According to LDA, a freestanding sheet of InSb$_{3}$Se$_{2}$Te$_{4}$ (same cell size and shape as BiSb$_{3}$Se$_{2}$Te$_{4}$) (remark: doubtful) has an electron affinity of 4.84 eV.
At the B3LYP level, wurtzite cadmium sulfide (P6$_{3}$mc, #186) shows a computed smallest direct gap of 2.345 eV. Experimentally, it has a band gap of 2.41 eV (wurtzite, direct).
According to PBEsol, AsIn$_{2}$P (P3m1, #156) (P3m1-ordered, unlike-pair fraction 17%) has a lattice constant a of 4.223 Å, a lattice constant c of 20.71 Å, a density of 5.224 g/cm³ and a mean distance to the nearest neighbour of 2.573 Å.
According to LDA, Cu$_{2}$P$_{2}$Zr (P-3m1, #164) (+0.8% biaxial strain parallel to (0001)) has a volume of 14.9 Å³ per atom.
At the optB88-vdW level, a freestanding sheet of Al$_{2}$Te$_{3}$ (aluminum telluride) shows a density of states within about 0.2 eV of the Fermi level of 0.232 states/eV per atom.
According to PBE0@PBE, HfSiO$_{4}$ (hafnium silicate) (F-43m, #216) has a computed smallest direct gap of 7.148 eV.
At the PBE level, chalcopyrite silver aluminum selenide (-4.5% equibiaxial strain in (100), other strain components zero) shows an energy relative to the unstrained cell of 39.96 meV/atom and a mean in-plane stress, positive in tension of -6.202 GPa.
According to revPBE, Al$_{2}$LiNaO$_{4}$ (C2/m, #12) has a mean electron mass of 0.45 electron masses.
At the r2SCAN level, FeSi-type ruthenium monosilicide (remark: without LO-TO splitting) shows a top optical phonon of 447 cm⁻¹.
At the PBE level, alpha-cobalt (P6$_{3}$/mmc, #194) (+1% biaxial strain parallel to (0001)) shows a density of states within about 0.2 eV of the Fermi level of 0.837 states/eV per atom, a spin polarisation near the Fermi level of -61.88 % and a largest spin moment on one atom of 1.668 μB. Experiment gives unstrained Co (P63/mmc) an ordered moment of 1.71 μB (powder, for Co).
According to PBEsol, NaO$_{2}$V (C2/m, #12) (+1.6% biaxial strain parallel to (100)) has a computed band gap of 0.00 eV.
According to PBE, t-zirconia has a bulk modulus of 166 GPa. Measurements on ZrO2 (ZrO2 type, 7-coordinated, P21/c) find a bulk modulus of 210 GPa.
At the r2SCAN level, NbTa$_{2}$ (P-3m1, #164) shows a volume of 18.7 Å³ per atom.
According to LDA, GeO$_{6}$Sc$_{2}$Ti (R3, #146) (+1% biaxial strain parallel to (0001)) (remark: doubtful) has a hole mass (harmonic mean over directions) of 6.324 m_e.
According to SCAN, cubic lead titanate has a hole mass (harmonic mean over directions) of 0.440 m_e.
According to r2SCAN+rVV10, Cl$_{4}$PbSn (R-3m, #166) has a mean electron mass of 0.70 electron masses.